Calculated properties

crystal; space group; system; experiment; theory; remark; result
Pb2HgSnTe4; P4mm; -; -; DFT (r2SCAN); without LO-TO splitting; ω_max(Γ) 109 cm⁻¹
Pd2In3; P-3m1; -; a = 4.52, c = 5.49 Å (D5_13); DFT (r2SCAN); doubtful: the k-mesh, or the interpolation on it, may be too coarse; "lattice parameter a 4.548 angstrom; c-axis lattice parameter 5.574 angstrom; shortest In–neighbor distance in the first coordination shell 2.755 angstrom"
Fe4Ir; I4/m; +3% uniaxial strain along [110]; -; DFT (r2SCAN); -; V/N 12.6 Å3/atom
Sn4ZnTe5; I4; -; -; DFT (r2SCAN); -; min. optical phonon freq. at Γ (imag. as negative) 13.04 cm⁻¹
LiICl2; R-3m; -; -; rMS-RPBEl; doubtful: it relaxed to a cell whose proportions differ from the given one's by over 8%; V/N 53.4 Å3/atom
CdCN2; R-3m; uniaxial strain ε = +0.75% along [11-20]; -; DFT (r2SCAN); -; static ε_r 11.1
Pt3Ag2; P-3m1; -; -; LAK; -; density of states within about 0.2 eV of the Fermi energy 0.708 states/eV per atom
BeSiSb2; I-42d; -; -; DFT-PBEsol; -; "elastic stiffness constant C33 103.6 GPa; elastic stiffness constant C44 50.44 GPa; isotropic Poisson ratio (VRH) 0.227; longitudinal acoustic velocity (polycrystalline average) 4.934 km s⁻¹; isotropic aggregate V_S 2.932 km s⁻¹; θ_D from elastic constants 334.5 K"
scheelite ScVO4; -; (110) plane strained biaxially by +2%, remaining dimensions unchanged; unstrained ScVO4 (I41/a): highest zone-centre phonon 826.1 cm⁻¹ (powder, Raman); DFT (r2SCAN); without LO-TO splitting; ω_max(Γ) 822 cm⁻¹
MgCuAl4; C2/m; in the MgAgAl4 lattice; -; DFT (r2SCAN); without LO-TO splitting; ω_max(Γ) 319 cm⁻¹
ordered Ge0.25Si0.75; P-4m2; -; -; hybrid DFT (HSE06); -; theoretical bandgap 0.96 eV
NaHClBr; Cm; (100) plane strained biaxially by +1.5%, remaining dimensions unchanged; -; AM05; -; theoretical minimum direct band gap 4.680 eV
LaNiBi; F-43m; +2.4% [001]/[110] shear strain; -; hybrid DFT (HSE06); -; "theoretical minimum direct band gap 1.251 eV; strain energy 1.369 meV per atom; σ_shear 0.734 GPa"
BiAlSe3; R3m; -; -; DFT (LDA); -; min. optical phonon freq. at Γ (imag. as negative) 51.73 cm⁻¹
MgSiO3; R32; -; MgSiO3 (enstatite, Pbca): band gap 8.8 eV (300 K, normal-incidence specular reflectance); evGW@r²SCAN; -; theoretical bandgap 9.03 eV
V3In; Pm-3n; -; -; DFT (r2SCAN); doubtful: the cell is unstable against strain in DFT; "elastic stiffness constant C11 174.7 GPa; elastic stiffness constant C12 158.4 GPa; elastic stiffness constant C44 -18.78 GPa"
YNb2Ge2; I4/mmm; -; -; PET-OMat-S (machine-learned potential); -; "elastic stiffness constant C44 77.47 GPa; isotropic Poisson ratio (VRH) 0.358"
CsAg2Cl3; Immm; -; -; DFT (LDA); -; m_e* 0.32 m₀
rock-salt TaC; Fm-3m; under biaxial strain of -1.6% in the (110) plane; -; HSE03+SOC; -; theoretical bandgap 0.00 eV
ordered In0.5Ga0.5N; P3m1; at 1.5 gigapascals; -; DFT (r2SCAN); -; volume change -0.914 %
HfIr3; Pm-3m; -; -; DFT (r2SCAN); -; "density of states within about 0.2 eV of the Fermi energy 0.663 states/eV per atom; Fermi-surface average of v_F 5.067 10⁵ m/s"
SrN3Br; P2_1/m; -; -; r²SCAN+D3(BJ); without LO-TO splitting; ω_max(Γ) 2159 cm⁻¹
CuIn2BiSe2; I-4m2; -; -; DFT-PBEsol; -; min. optical phonon freq. at Γ (imag. as negative) 17.84 cm⁻¹
LaCuAl5; P4/mmm; -; -; vdW-DF; -; formation energy from the elements -0.26 eV per atom
BaAlGa2Si; I4mm; -; -; TM; -; "density of states within about 0.4 eV of the Fermi energy 0.281 states/eV per atom; mixing energy relative to BaGa3Si and BaAl3Si in the I4mm structure 5.964 meV per atom"
Heusler YPd2Sn; -; at 5 gigapascals; YPd2Sn (Fm-3m) at ambient pressure: resistivity 70.45 μΩ cm (polycrystal, 300 K, ac van der Pauw four-probe); DFT (r2SCAN); -; electron-phonon resistivity at 300 K 73.7 uOhm cm
LiHgN; R3m; -; -; PET-OMat-S (machine-learned potential); -; formation energy from the elements -0.24 eV per atom
ordered ScNbSn0.75Ge0.25; I4mm; -; -; r²SCAN+SOC; -; formation energy from the elements -0.54 eV per atom
Mg6SnO8; Fm-3m; -; -; TASK; doubtful; direction-averaged hole mass m_h (harmonic mean) 1.465 m₀
MoTlOCl4; C2; under biaxial strain of -1.5% in the (100) plane; -; optB86b-vdW+U; -; highest spin magnetic moment among all atomic sites 0.930 μ_B
Ge3S5Se; Cm; under biaxial strain of +3% in the (001) plane; -; r²SCAN+rVV10; -; "longest Se bond length in the first coordination shell 2.544 angstrom; strain perpendicular to the (001) plane -2.097 %"
Sc2RhZn; P4/mmm; -; -; DFT (r2SCAN); -; density of states within about 0.2 eV of the Fermi energy 0.521 states/eV per atom